Simulation summary

Calculations on Ge (I-43d, #220) with GGA-PBE yield a V/N of 20.5 A^3/atom. Measurements on Ge (Fd-3m) find a volume of 22.64 Å³/atom (298 K, diffraction).